Simulation summary

Q: What does GGA-PBEsol give for SrPd$_{2}$In [No. 194] (remark: without LO-TO splitting)?
A: The highest-frequency Γ mode without LO–TO splitting is 189 cm⁻¹.

Task: estimate the PET-MAD-S 1.6 (machine-learned potential) result for ordered Zn$_{0.6}$Hg$_{0.4}$Te [No. 160] (remark: without LO-TO splitting).
Answer: highest-frequency Γ mode without LO–TO splitting 193 cm⁻¹

Task: estimate the GGA-PBEsol result for ZrAl$_{2}$ [No. 191] (-4.5% axial strain in the [1-100] direction) (remark: without LO-TO splitting).
Answer: highest-frequency Γ mode without LO–TO splitting 455 cm⁻¹

Task: estimate the GGA-PBEsol result for AgSeO3 [P2_1/m] ((001)-plane biaxial strain: +4.5%, cell clamped out of plane) (remark: without LO-TO splitting).
Answer: highest-frequency Γ mode without LO–TO splitting 793 cm⁻¹

Q: What does PET-OMat-S (machine-learned potential) give for GaAs [No. 136] (+2.4% (001) biaxial strain) (remark: without LO-TO splitting)?
A: The highest-frequency Γ mode without LO–TO splitting is 254 cm⁻¹.
When unstrained GaAs (F-43m) is measured, the highest zone-centre phonon is 269 cm⁻¹ (far-infrared ellipsometry).

Q: What does GGA-PBEsol give for Sr$_{2}$HfAlO$_{6}$ [No. 225] (remark: without LO-TO splitting)?
A: The highest-frequency Γ mode without LO–TO splitting is 798 cm⁻¹.

Task: estimate the GGA-PBEsol result for Li2O [Fm-3m] (+4.5% uniaxial strain along [111]) (remark: without LO-TO splitting).
Answer: highest-frequency Γ mode without LO–TO splitting 527 cm⁻¹
As measured, unstrained Li2O (antifluorite, Fm-3m) has a highest zone-centre phonon of 520 cm⁻¹ (powder, Raman spectroscopy).

Task: estimate the GGA-PBEsol result for phi-AgIn$_{2}$ [No. 140] (-1% (001) biaxial strain) (remark: without LO-TO splitting).
Answer: highest-frequency Γ mode without LO–TO splitting 171 cm⁻¹

Task: estimate the GGA-PBEsol result for ordered In$_{2}$Sb$_{0.5}$P$_{0.5}$Bi [No. 82] (biaxially strained by +3% in the (001) plane, cell otherwise fixed) (remark: without LO-TO splitting).
Answer: highest-frequency Γ mode without LO–TO splitting 262 cm⁻¹

Q: What does PET-OMat-S (machine-learned potential) give for ordered In$_{0.4}$Ga$_{0.2}$Al$_{0.4}$Sb [No. 160] (external pressure of 1 GPa) (remark: without LO-TO splitting)?
A: The highest-frequency Γ mode without LO–TO splitting is 314 cm⁻¹.

Task: estimate the GGA-PBEsol result for NbOsAs [No. 216] (remark: without LO-TO splitting).
Answer: highest-frequency Γ mode without LO–TO splitting 216 cm⁻¹

Q: What does r²SCAN give for HfO2 [Pca21] (remark: without LO-TO splitting)?
A: The highest-frequency Γ mode without LO–TO splitting is 741 cm⁻¹.
When HfO2 (P21/c) is measured, the highest zone-centre phonon is 773 cm⁻¹ (Raman scattering).

Q: What does SevenNet-l3i5 (machine-learned potential) give for YNi3Zn2 [P6/mmm] (remark: without LO-TO splitting)?
A: The highest-frequency Γ mode without LO–TO splitting is 294 cm⁻¹.

Q: What does PET-MAD-S 1.6 (machine-learned potential) give for In2PSb [R3m] (remark: without LO-TO splitting)?
A: The highest-frequency Γ mode without LO–TO splitting is 318 cm⁻¹.

Task: estimate the HSE result for Mo$_{3}$Pb [No. 223] (cell parameters taken from Mo$_{3}$Sn) (remark: without LO-TO splitting).
Answer: highest-frequency Γ mode without LO–TO splitting 236 cm⁻¹

Task: estimate the GGA-PBEsol result for CuPt-type In$_{0.5}$Al$_{0.5}$P (external pressure of 1.5 GPa) (remark: without LO-TO splitting).
Answer: highest-frequency Γ mode without LO–TO splitting 428 cm⁻¹